As2 Hg1 Na2 Rb2 in R3̄m by PBEsol+SOC => electron effective mass m* 0.24 m0
1T-vanadium(IV) sulfide in P3̄m1 by rVV10 => cell volume per atom 17.7 Å³ per atom
wolframite-type nickel(II) molybdate, (001) biaxial strain, ε∥ = -3%, ε⊥ = 0 by PBEsol (remark: not the ground state) => net spin moment 0.33 μB/atom
Ru3Rh2Ag in P3m1 by PBEsol => lowest Γ-point phonon frequency excluding acoustic modes (imaginary reported as negative) 64.05 cm^-1, phonon contribution to the basal-plane electrical resistivity at 300 K 12.31 μΩ cm, electron-phonon interaction constant lambda 0.610, mean free path le of conduction electrons at 300 K 4.470 nm
Au4 Ca1 P2 in R3̄m by r²SCAN+SOC => cell volume per atom 18.9 Å³ per atom
Mn1 Pb1 Pd2 in Fm3̄m by HSE06 (remark: without LO-TO splitting) => highest-frequency Γ mode without LO–TO splitting 158 cm^-1
In2 Pt1 Rh1 Ti2 in P6̄m2 by SevenNet-l3i5 (machine-learned potential) => lowest Γ-point phonon frequency excluding acoustic modes (imaginary reported as negative) 38.59 cm^-1
N3 Zr4 in I4/mmm by OFR2 => near-Fermi-level density of states (DOS, window half-width ≈ 0.2 eV) 0.494 states/eV per atom
Cu1 Ga1 Zn1 in P6̄2m, lattice fixed to that of IrZnGa by PBEsol (remark: doubtful) => near-Fermi-level density of states (DOS, window half-width ≈ 0.2 eV) 0.252 states/eV per atom
Au1 Sc2 Si2 Zn1 in P6̄m2 by SevenNet-0 (machine-learned potential) => single-crystal elastic constant C44 24.34 GPa, Voigt-Reuss-Hill Poisson ratio ν_VRH 0.384, aggregate compressional wave velocity VP 4.317 km/s, isotropic aggregate VS 1.875 km/s, elastic Debye temperature θD 241.7 K
Ni3PtN in Pm-3m by optB88-vdW => bulk modulus B0 228 GPa
TaNbAu3 in Cmcm by PET-OMAD-S (machine-learned potential) => Voigt–Reuss–Hill shear modulus 56.43 GPa, modulus of elasticity (Hill average) 153.2 GPa, highest zone-center phonon frequency of the computed cell 191.4 cm^-1, ΔE_mix vs. I4/mmm Nb₂Au₃ and I4/mmm Ta₂Au₃ -3.426 meV atom⁻¹, Voigt-Reuss-Hill Poisson ratio ν_VRH 0.358, aggregate compressional wave velocity VP 3.879 km/s
Ag2 Sn1 Zn1 in I4̄m2 by HSE06 (remark: doubtful: it includes the strain energy of another functional's geometry) => formation energy from the elements 0.05 eV atom⁻¹
BaPtAs2 in Cmcm by r2SCAN => formation energy from the elements -0.97 eV atom⁻¹
C2 Mo1 Si1 Ti2 in P3m1 by PET-MAD-S 1.6 (machine-learned potential) => single-crystal elastic constant C44 147.6 GPa, Voigt-Reuss-Hill Poisson ratio ν_VRH 0.268, aggregate compressional wave velocity VP 7.551 km/s, isotropic aggregate VS 4.253 km/s, elastic Debye temperature θD 615.3 K
La1 Mg4 Y1 in F4̄3m, -3% (110) biaxial strain by r2SCAN => near-Fermi-level density of states (DOS, window half-width ≈ 0.2 eV) 0.881 states/eV per atom, ΔE vs. the undeformed cell 12.89 meV atom⁻¹, average in-plane stress (tensile positive) -2.632 GPa
C1 Se2 Ta1 V1 in P3m1 by HSE06+D3(BJ) => single-crystal elastic constant C33 127.6 GPa, single-crystal elastic constant C44 48.35 GPa, Voigt-Reuss-Hill Poisson ratio ν_VRH 0.184
Mg1 Se4 W1 in P2/c by PET-OMAD-S (machine-learned potential) => lowest Γ-point phonon frequency excluding acoustic modes (imaginary reported as negative) 34.09 cm^-1
K1 P1 Sr1 in F4̄3m by WC => electron effective mass m* 0.22 m0
As1 Cs2 F5 in I4mm by DD-PBE0 => calculated bandgap energy 8.71 eV
Al3 As2 Ga1 Ge1 Se1 in Cm by evGW0@r²SCAN => calculated bandgap energy 1.90 eV
Au1 Ba1 In1 Zn1 in R3m by r²SCAN+rVV10 => near-Fermi-level density of states (DOS, window half-width ≈ 0.2 eV) 0.742 states/eV per atom, average Fermi velocity 3.962 10⁵ m/s
ZrRhPtIn in I-4m2 by r²SCAN+SOC => formation energy from the elements -0.86 eV atom⁻¹
Co3 Mo1 Ti4 in P4/mmm by r2SCAN (remark: doubtful: a missing or small moment may come from starting with too little spin, or none) => formation energy from the elements -0.24 eV atom⁻¹
α-plumbous oxide in P4/nmm, +1.5% strain applied along the [001] axis by r²SCAN+rVV10 => cell volume per atom 20.1 Å³ per atom; vs experiment: unstrained PbO (P4/nmm): volume = 19.64 Å³/atom (diffraction)
Rh in Im-3m by r2SCAN => cell volume per atom 14.3 Å³ per atom; vs experiment: Rh (Fm-3m): volume = 13.75 Å³/atom (diffraction)
C2 Ge1 Si1 in P4̄m2, under an applied pressure of 8 GPa by r2SCAN => a-axis length 3.120 Å, lattice constant c 4.403 Å, D_calc 4.833 g cm⁻³, mean nearest-neighbour (NN) spacing 1.892 Å, distance from silicon to the closest atom in its first coordination shell 1.874 Å, maximum first-shell bond length around silicon 1.874 Å
Ge13C in I-4m2, -1% biaxial strain in the (001) plane by PET-OMAD-S (machine-learned potential) => ΔE vs. the undeformed cell 1.595 meV atom⁻¹, average in-plane stress (tensile positive) -1.249 GPa
Mg1 Sn3 Sr1 in I4̄m2 by HSE12 => calculated bandgap energy 0.00 eV
Au2 In1 La1 O4 in P3̄m1 by r²SCAN+D3(BJ)-ATM => electron effective mass m* 0.43 m0
Sn2GeSTe2 in P3m1, at 4 GPa by r2SCAN => a-axis length 4.177 Å, lattice constant c 10.37 Å, D_calc 6.329 g cm⁻³, mean nearest-neighbour (NN) spacing 2.851 Å, distance from sulfur to the closest atom in its first coordination shell 2.738 Å, maximum first-shell bond length around sulfur 2.901 Å
Mn1 S4 Sn1 in P2/m, +4.5% shear, axes [010] and [001] by HSE06 => maximum site-projected spin moment 3.523 μ_B